{"compound": "ordered GaP0.75As0.25", "space_group": "Amm2", "method": "DFT-LDA", "volume [Å^3/atom]": 20.2}
{"compound": "Ag5InSnSb", "space_group": "Pmm2", "system": "+1.5% biaxial strain in the (001) plane", "method": "PET-OMAD-S (machine-learned potential)", "volume [Å^3/atom]": 19.7}
{"compound": "HfNCl", "space_group": "R-3m", "system": "+2.4% biaxial strain in the (0001) plane", "method": "PET-OMAD-S+D3(BJ) (machine-learned potential)", "volume [Å^3/atom]": 16.5}
{"compound": "SrHfAs6", "space_group": "Cm", "method": "GGA-PBE", "volume [Å^3/atom]": 22.8}
{"compound": "magnesium metagermanate", "space_group": "R32", "system": "pressurized to 8 GPa", "method": "rigid-ion Morse (force field)", "volume [Å^3/atom]": 9.4, "measured": "MgGeO3 (C2/c) at ambient pressure: volume 10.88 Å³/atom (293 K, diffraction)"}
{"compound": "β-mercury(I) molybdate", "system": "+0.8% [001] uniaxial strain", "method": "PET-OMat-S+D3(BJ) (machine-learned potential)", "volume [Å^3/atom]": 18.2}
{"compound": "LiAgS2", "space_group": "Pnnm", "method": "GGA-PBEsol", "volume [Å^3/atom]": 18.0}
{"compound": "ordered Sr0.5Ca0.5HfO3", "space_group": "P4/mmm", "system": "pressurized to 8 GPa", "method": "PET-MAD-S 1.6 (machine-learned potential)", "volume [Å^3/atom]": 13.2}
{"compound": "CoTiNi2Ge4", "space_group": "Pm", "system": "biaxially strained by +3% in the (100) plane", "method": "GGA-PBE", "volume [Å^3/atom]": 15.1}
{"compound": "Ag3Cu3Sn2", "space_group": "Pmm2", "method": "GGA-PBE", "volume [Å^3/atom]": 17.2}
{"compound": "ordered W0.5Mo0.5O3", "space_group": "P4mm", "method": "MACE-MPA-0 (machine-learned potential)", "volume [Å^3/atom]": 14.6}
{"compound": "ordered SnTe0.5S0.5", "space_group": "P4/mmm", "method": "GGA-PBE", "volume [Å^3/atom]": 29.1}
{"compound": "CaMg7Si4", "space_group": "P-43m", "method": "GGA-PBE", "volume [Å^3/atom]": 22.5}
{"compound": "rock-salt scandium mononitride", "space_group": "Fm-3m", "system": "pressurized to 5 GPa", "method": "DFT-LDA", "volume [Å^3/atom]": 10.6, "measured": "ScN (Fm-3m) at ambient pressure: volume 11.39 Å³/atom (diffraction)"}
{"compound": "ordered LiTa0.5Nb0.5O3", "space_group": "R3", "system": "-3% [11-20] uniaxial strain", "method": "MACE-MPA-0 (machine-learned potential)", "volume [Å^3/atom]": 10.8}
{"compound": "C14 Laves phase TiFe2", "system": "biaxially strained by -3% in the (0001) plane", "method": "EAM (force field)", "volume [Å^3/atom]": 12.8, "measured": "unstrained TiFe2 (P63/mmc): volume 13.00 Å³/atom (diffraction)"}